formula, symmetry, case, functional, remark, result, lab value
HfFeIr2Co2Al2, P-4m2, -, HSEsol, -, calculated E_g 0.00 eV, -
TaMoRu2Si2, Pmm2, 1 + 1 superlattice, HSE, doubtful: it includes the strain energy of another functional's geometry, enthalpy of formation -0.53 eV/atom, -
ordered Cu2GeTe0.5S0.5Se2, "Cm, #8", 2:2 superlattice, HSE, -, calculated E_g 0.73 eV, -
Mg2Y3Al, P-3m1, -, HSE, -, calculated E_g 0.00 eV, -
β-CuCNS, "R3m, #160", -, HSE, -, mean atomic volume 17.9 Å³/atom, CuCNS (Pbca): volume = 16.53 Å³/atom (diffraction)
Mn2FeGe3, Cmmm, -, GGA-PBEsol, -, calculated E_g 0.00 eV, -
Ti-Fe-Ga compound TiFe2Ga, "P4/mmm, #123", -, GGA-PBEsol, doubtful, electron spin polarization in an energy window around E_F -26.01 %, -
Ti-Sn-Pb compound Ti6SnPb, "F4_132, #210", 2:2 superlattice, r²SCAN, -, ρ 7.017 g/cm^3; mean distance to the closest neighbouring atom 2.707 Å; lattice constant a 10.51 Å; average distance d_avg from Sn to the 12 nearest atoms 2.884 Å; average distance d_avg from Pb to the 12 nearest atoms 2.992 Å, -
tantalum manganese iron phosphide Ta8MnFeP2, "P4/m, #83", 2:2 superlattice, MACE-MPA-0 (machine-learned potential), -, G_VRH 96.39 GPa; Young's modulus E in the Hill approximation 257.9 GPa; Poisson's ratio (Hill) 0.338; longitudinal sound velocity v_l (polycrystalline) 5.258 km/s; transverse elastic wave velocity in the polycrystal 2.603 km/s; θ_D from elastic constants 346.9 K, -
Sr-La-Au-Sn compound SrLaAu4Sn4, "P4mm, #99", 1:1 superlattice, rev-vdW-DF2, -, electronic density of states near the Fermi level (within about 0.4 eV) 0.403 states/eV per atom, -
manganese nickel selenide MnNiSe2, "P-4m2, #115", -, DFT-LDA, -, electronic density of states near the Fermi level (within about 0.4 eV) 0.673 states/eV per atom, -
ordered LiLuPdSi0.5Ge0.5, "P3m1, #156", 3:3 superlattice, SevenNet-0 (machine-learned potential), -, G_VRH 10.14 GPa; Young's modulus E in the Hill approximation 29.30 GPa; Poisson's ratio (Hill) 0.445; longitudinal sound velocity v_l (polycrystalline) 3.443 km/s; transverse elastic wave velocity in the polycrystal 1.089 km/s; θ_D from elastic constants 145.2 K, -